Calculated properties

We ran r²SCAN on Mn7Co [#166] and found that its E_f is 0.16 eV atom⁻¹. When In5AlP2As4 [#99] (+1% strain applied along the [110] axis) is calculated with WC, the computed bandgap energy is 0.00 eV. We ran r²SCAN on Sn2HgSeTe2 [#139] and found that its volume is 29.8 Å³/atom. We ran optPBE-vdW on C10H10Cl2HgN6O2 [P-1] (at 0.5 GPa) and found that its volume is 11.1 Å³/atom. Experiment gives C10H10Cl2HgN6O2 (P-1) at ambient pressure a volume of 11.54 Å³/atom (298 K, diffraction).